First-principles data

## W3Re (space group Immm), +4.5% [001] uniaxial strain, lateral dimensions fixed
EAM (force field) results
E_strain: 50.00 meV/atom
tension-positive uniaxial stress: 23.81 GPa

## Ti3VCo8 (space group R3m)
DFT-PBE results
volume per atom: 12 A^3/atom

## alpha-GaN, -1% (0001) biaxial strain
DFT-PBEsol results
lattice constant a: 3.150 Å
cell length c: 5.208 Å
mass density: 6.215 g/cc
mean nearest-neighbor separation: 1.933 Å
shortest Ga–neighbor distance in the first coordination shell: 1.933 Å
maximum first-shell Ga–neighbour separation r_max: 1.948 Å
measured: unstrained GaN (hexagonal, P63mc): a = 3.189, c = 5.186 Å; unstrained GaN (wurtzite, P63mc): density = 6.1 g/cm³ (300 K)

## SnGeO2 (space group P4/nmm), +1.5% biaxial strain in the (001) plane
DFT (LDA) results
volume per atom: 15 A^3/atom

## BAlN2 (space group P-6m2)
DFT-PBE results
conduction-band effective mass: 0.55 m_e

## Ge5Si (space group Imm2)
DFT-PBE results
lattice constant a: 4.039 Å
b-axis length: 12.12 Å
cell length c: 5.712 Å
mass density: 4.647 g/cc
mean nearest-neighbor separation: 2.453 Å

## Gd2AuSb4 (space group P-4m2)
SevenNet-0 (machine-learned potential) results
enthalpy of formation: -0.7 eV per atom

## MoNb2CN2 (space group P-6m2)
MACE-MPA-0 (machine-learned potential) results
volume per atom: 11 A^3/atom

## Ga5AlSb6 (space group C222)
PET-MAD-S 1.6 (machine-learned potential) results
Voigt–Reuss–Hill shear modulus: 27.72 GPa
Hill-averaged Young's modulus: 69.97 GPa

## La2FeAlO6 (space group P4/mmm)
vdW-DF-cx results
remark: doubtful: it includes the strain energy of another functional's geometry
enthalpy of formation: -3.1 eV per atom

## SrMg2 (space group Fd-3m)
optB88-vdW results
density of electronic states g(E) within roughly 0.4 eV on either side of the Fermi level: 0.756 states/eV per atom

## CuTe2Br (space group P21/c)
PBE+D3(BJ) results
mass density: 6.020 g/cc
mean nearest-neighbor separation: 2.507 Å
lattice constant a: 8.410 Å
b-axis length: 4.788 Å
cell length c: 12.25 Å
β (conventional cell): 116.9 °
measured: a = 8.345, b = 4.928, c = 15.733 Å (single crystal, 293 K, single-crystal X-ray diffraction, on the paper's own axes)

## SrPbNb2O6 (space group P4/mmm), +1% (001) biaxial strain
DFT-PBE results
volume per atom: 14 A^3/atom

## Ge2Sb2Se2Te3 (space group Cm), +1.5% (100) biaxial strain
DFT-PBEsol results
lattice constant a: 13.20 Å
b-axis length: 5.926 Å
cell length c: 9.414 Å
mass density: 5.980 g/cc
mean nearest-neighbor separation: 2.749 Å
shortest Se–neighbor distance in the first coordination shell: 2.523 Å

## Hf2NbGeO8 (space group C2/m)
SevenNet-0 (machine-learned potential) results
enthalpy of formation: -2.6 eV per atom

## Zr2MoSnTe8 (space group P2/m)
MACE-MPA-0 (machine-learned potential) results
remark: doubtful: it relaxed to a cell whose proportions differ from the given one's by over 8%
lowest zone-centre optic mode frequency (negative when imaginary): -58.82 cm-1